Simulation summary

C15 NbCr2 (Fd-3m) | revTPSS | shear modulus of a randomly oriented polycrystal 67.1 GPa | Young's modulus of a randomly oriented polycrystal 185 GPa | effective isotropic Poisson ratio 0.376 | stiffness matrix element C11 324 GPa | stiffness matrix element C12 211 GPa | stiffness matrix element C13 211 GPa; vs experiment: shear modulus = 81.7 GPa (experiment quoted from Thoma et al. 1997), Young's modulus = 214.8 GPa (experiment quoted from Thoma et al. 1997), Poisson's ratio = 0.32 (experiment quoted from Thoma et al. 1997)
half-Heusler NiMnSb (F4̄3m, no. 216) | DFT (PBE) | spin moment per Mn atom 3.62 μB | spin moment per Ni atom 0.28 μB; vs experiment: ordered moment = 3.85 μB (for Mn, XMCD sum rules), ordered moment = 0.19 μB (for Ni, 15 K, polarized neutron scattering)